Crystal & Symmetry & Functional & Remark & Result & experimental value \\
\hline
BaHgSe$_{2}$ & #26 & revPBE+D3 & - & a 4.339 angstrom; lattice constant b 14.875 angstrom; c 7.575 angstrom & a = 4.358, b = 14.881, c = 7.59 Å (153 K, diffraction, on the paper's own axes) \\
B2 CuZn & - & HSE06 & - & a 2.962 angstrom & a = 2.958 Å \\
ZnCo$_{2}$O$_{4}$ & #227 & r2SCAN0 & - & a 8.009 angstrom & a = 8.047 Å (spinel) \\
RbOs$_{2}$O$_{6}$ beta-pyrochlore & - & r2SCAN+D4 & - & a 10.096 angstrom & a = 10.108 Å (2 K, diffraction) \\
SrCrO$_{4}$ & #14 & r²SCAN & - & a 6.728 angstrom; lattice constant b 7.387 angstrom; c 8.593 angstrom; β 126.56 deg & a = 7.065, b = 7.376, c = 6.741 Å (monazite-type, P21/n setting, powder XRD, on the paper's own axes) \\
Cr$_{2}$N & #162 & LDA & - & a 4.685 angstrom; c 4.319 angstrom & a = 4.81 Å (hexagonal) \\
rutile OsO$_{2}$ & - & r2SCAN+rVV10 & - & a 4.452 angstrom; c 3.192 angstrom & a = 4.519, c = 3.196 Å (rutile type) \\
cubic Laves phase ScIr$_{2}$ & - & LAK & - & a 7.408 angstrom & a = 7.348 Å (C15) \\
bcc Ta & - & LDA & - & a 3.253 angstrom & a = 3.31 Å (bcc) \\
BaAl$_{4}$Se$_{7}$ & #7 & PBE & - & a 7.739 angstrom; lattice constant b 6.632 angstrom; c 15.001 angstrom; β 120.91 deg & - \\
RbCaF3 & Pm-3m & LAK & - & a 4.442 angstrom & a = 4.452 Å \\
CaAlSiN$_{3}$ & #9 & HSEsol & - & a 9.806 angstrom; lattice constant b 5.619 angstrom; c 5.006 angstrom; β 90.13 deg & - \\
Nb$_{3}$Se$_{5}$Cl$_{7}$ & #11 & optB86b-vdW & - & a 7.577 angstrom; lattice constant b 12.646 angstrom; c 8.082 angstrom; β 106.95 deg & - \\
BaLa$_{2}$ZnO$_{5}$ & #140 & revPBE+D3 & - & a 6.884 angstrom; c 11.611 angstrom & a = 6.91, c = 11.598 Å (tetragonal, x-ray powder Rietveld refinement) \\
tetragonal TlSe & #140 & rVV10 & - & a 8.162 angstrom; c 7.179 angstrom & a = 8.02, c = 7 Å (tetragonal, single crystal, X-ray diffraction) \\
sellaite (MgF$_{2}$) & - & vdW-DF-cx & - & a 4.666 angstrom; c 3.080 angstrom & a = 4.621 Å (tetragonal) \\
jeppeite (K$_{2}$Ti$_{6}$O$_{13}$) & #12 & r2SCANh & - & a 15.593 angstrom; lattice constant b 3.776 angstrom; c 9.109 angstrom; β 99.84 deg & - \\
K$_{2}$EuSiSe$_{5}$ & #14 & HSEsol & - & a 11.562 angstrom; lattice constant b 9.825 angstrom; c 8.857 angstrom; β 91.69 deg & - \\
hcp Os & - & r2SCAN+D3 & - & a 2.730 angstrom; c 4.307 angstrom & a = 2.74, c = 4.33 Å (hexagonal) \\
MgB$_{4}$ & #62 & r2SCANh & - & a 5.466 angstrom; lattice constant b 4.372 angstrom; c 7.404 angstrom & a = 5.464, b = 4.428, c = 7.472 Å (diffraction, on the paper's own axes) \\
Cr$_{2}$SiO$_{4}$ & #70 & revTPSS & - & a 5.701 angstrom; lattice constant b 9.528 angstrom; c 11.121 angstrom & a = 5.7, b = 9.585, c = 11.165 Å (diffraction, on the paper's own axes) \\
blue vitriol (CuSO$_{4}$·5H$_{2}$O) & - & revTPSS & - & a 5.988 angstrom; lattice constant b 6.074 angstrom; c 11.134 angstrom; α 78.08 deg; β 81.95 deg; γ 73.64 deg & a = 5.968, b = 6.096, c = 10.637 Å (single crystal, 100 K, single-crystal X-ray diffraction, on the paper's own axes) \\
cubic TiBr$_{4}$ & - & r2SCAN+D4 & - & a 11.231 angstrom & a = 11.25 Å (cubic, SnI4 type) \\
macedonite (PbTiO$_{3}$) & - & vdW-DF2 & it relaxed far from the starting structure & a 3.888 angstrom; c 4.919 angstrom & a = 3.905, c = 4.152 Å (tetragonal, 298 K) \\